How well do first-principles methods describe Rb2S3 (Cmc21)?

Density
- experiment: 2.68 g/cm³
- calculated, r2SCAN+rVV10: 3.01 g/cm³
- calculated, GGA-PBE: 2.762 g/cm³
- calculated, GGA-PBEsol: 3.037 g/cm³
- calculated, r²SCAN: 2.893 g/cm³

Volume
- experiment: 30.28 Å³/atom (diffraction)
- calculated, GGA-PBE: 32.12 Å³/atom
- calculated, SevenNet-l3i5+D3(BJ) (machine-learned potential): 29.4 Å³/atom
- calculated, PBE+D4: 30.24 Å³/atom
- calculated, PET-OMat-S (machine-learned potential): 32.12 Å³/atom
- calculated, GGA-PBEsol: 29.21 Å³/atom
- calculated, PET-OMAD-S (machine-learned potential): 29.21 Å³/atom
- calculated, r2SCAN+rVV10: 29.46 Å³/atom
- calculated, r²SCAN: 30.67 Å³/atom
- calculated, PET-MAD-S 1.6 (machine-learned potential): 30.57 Å³/atom